Calculations on HgCdSe2 (No. 156) (lattice parameters set to HgMgSe2 values) with PBEsol yield a lowest optical-branch frequency at the BZ center (negative for an imaginary mode) of 18.44 cm^-1.
With PET-OMat-S (machine-learned potential), we obtain for In2GaAs3 (No. 119) ((001) in-plane biaxial strain of +1.2%) a volume per atom of 28.0 Å^3/atom.
Calculations on BiSbTe2 (No. 156) ((0001) in-plane biaxial strain of -3.6%) with PBE+D3 (remark: doubtful) yield an E(ε) − E(0) of 20.48 meV atom⁻¹.
With GFN1-xTB (tight binding), we obtain for WZ GaAs a modulus of rigidity (Hill average) of 29.79 GPa, an isotropic Young's modulus in the Voigt–Reuss–Hill (VRH) scheme of 75.82 GPa, a total energy per atom referenced to the zinc-blende (B3) structure of 4.91 meV atom⁻¹, a VRH Poisson's ratio of 0.273, an empirical-model Hv of 4.498 GPa and a vL (polycrystal) of 4.372 km s⁻¹. When GaAs (F-43m) is measured, the shear modulus is 46.6 GPa, the Young's modulus is 117 GPa, the microindentation hardness is 7.5 GPa and the longitudinal speed of sound is 5150 m/s. When GaAs (sphalerite, F-43m) is measured, the Poisson's ratio is 0.29.
With PBE, we obtain for Ga4P2AsSb (No. 25) a volume per atom of 23.6 Å^3/atom.
Calculations on MgZnSiGeO6 (R3) (+1.5% biaxial strain in the (0001) plane) with r2SCAN yield a computed E_gap of 3.81 eV.
With PBE0, we obtain for InGaZnO4 (No. 160) (-3% uniaxial deformation along [0001]) a computed minimum direct band gap of 3.963 eV. In the lab, unstrained InGaZnO4 (R-3m) shows a band gap of 3.27 eV (powder, optical gap).
Calculations on zinc-blende SiGe with AM05 (remark: doubtful: it includes the strain energy of another functional's geometry) yield an energy difference ΔE with respect to the R-3m phase of 4.74 meV atom⁻¹.
With HSE06@PBE, we obtain for CdZnSeTe (No. 160) a computed minimum direct band gap of 1.531 eV.
With BLYP, we obtain for Lu2FeGa8 (No. 123) a DOS near EF (about ±0.4 eV) of 0.468 states/eV per atom.
Calculations on Fe3Co2Ni (Cmmm) (on the lattice of Fe3Co2Pd) with revPBE yield a computed E_gap of 0.00 eV.
Calculations on CaFeV3O8 (No. 36) with PBE+U yield a volume per atom of 11.7 Å^3/atom.
With GLLB-SC, we obtain for a sheet of PbS a harmonic average of the effective mass of holes over crystal directions of 0.191 m_0.
With MACE-MPA-0 (machine-learned potential), we obtain for Cs2PdI6 (Fm-3m) (+2% uniaxial strain along [110]) a lowest optical-branch frequency at the BZ center (negative for an imaginary mode) of 19.46 cm^-1.
With HSEsol, we obtain for a sheet of MnFeSSe (-2.4% in-plane uniaxial strain perpendicular to the shortest lattice vector) (remark: doubtful) a total magnetic moment per atom of 0.25 Bohr magnetons per atom.
Calculations on Mn5O8 (C2/m) (-1% biaxial strain in the (001) plane) with PBEsol (remark: doubtful: this method may have relaxed the cell to another structure than the given one) yield a total magnetic moment per atom of 0.08 Bohr magnetons per atom.
Calculations on Li2O (Fm-3m) with PBEsol yield a VRH Poisson's ratio of 0.166, a vL (polycrystal) of 9.379 km s⁻¹, a transverse acoustic velocity vT in polycrystalline form of 5.937 km s⁻¹ and a θD from the mean sound velocity of 970.8 K.
Calculations on Pb4As2O (No. 139) with MACE-MPA-0 (machine-learned potential) yield a volume per atom of 26.5 Å^3/atom.
With r2SCAN, we obtain for AuNi2Sn (No. 187) (remark: doubtful: it includes the strain energy of another functional's geometry) a formation energy of 0.03 eV atom⁻¹.
Calculations on a sheet of Fe2SeTe with PBEsol (remark: doubtful) yield a formation energy of -0.13 eV atom⁻¹.
Calculations on 3C-GaP with GLLB-SC yield a harmonic average of the effective mass of holes over crystal directions of 0.240 m_0. In the lab, it shows a hole mass of 0.6 m_e (cubic).
With LDA, we obtain for SnTe (No. 225) (lattice parameters set to GeTe values) (remark: doubtful) a DOS near EF (about ±0.2 eV) of 0.119 states/eV per atom.
With revPBE, we obtain for BaReBi2 (I-4m2) a computed E_gap of 0.00 eV.
Calculations on rhombohedral KAsF6 with PET-MAD-S 1.6 (machine-learned potential) yield a volume per atom of 13.7 Å^3/atom. As measured, it has a volume of 14.17 Å³/atom (291 K, diffraction).
With r2SCAN, we obtain for Sr2TiRuO6 (No. 123) an a-axis lattice constant of 3.922 Å, a c-axis length of 7.866 Å, a mass per unit volume of 5.766 g cm⁻³, an average nearest-neighbor distance ⟨dNN⟩ of 2.114 Å, a minimum distance from O to its nearest neighbors of 1.940 Å and a maximum distance from O to its first-shell neighbors of 1.994 Å.
With PBE, we obtain for HfCo3C2 (No. 191) (remark: without LO-TO splitting) a highest Γ-point phonon frequency of 614 cm^-1.
With PBE, we obtain for PtNiSi2 (Pmc21) a volume per atom of 13.8 Å^3/atom.
With PET-OMat-S (machine-learned potential), we obtain for hexagonal Na3Bi (No. 194) a C44 of 6.29 GPa, a VRH Poisson's ratio of 0.257, a vL (polycrystal) of 2.850 km s⁻¹, a transverse acoustic velocity vT in polycrystalline form of 1.630 km s⁻¹ and a θD from the mean sound velocity of 170.0 K.
Calculations on LiAuCuIn (No. 216) with vdW-DF-C09 yield a DOS near EF (about ±0.2 eV) of 0.254 states/eV per atom and a mean magnitude of the group velocity on the Fermi surface of 12.53 10⁵ m/s.
With RPBE, we obtain for In2Ga5AlN8 (No. 156) a computed minimum direct band gap of 0.683 eV.
With PBEsol, we obtain for Ti3W2Al11 (No. 99) (-1.6% uniaxial deformation along [110]) a DOS near EF (about ±0.4 eV) of 0.400 states/eV per atom, an E(ε) − E(0) of 3.528 meV atom⁻¹ and a uniaxial stress (tension positive) of -4.710 GPa.
With LDA (VWN), we obtain for LaCoO3 (Imma) (no spin) a computed E_gap of 0.00 eV. When LaCoO3 (rhombohedral distorted perovskite, R-3c) is measured, the band gap is 0.6 eV.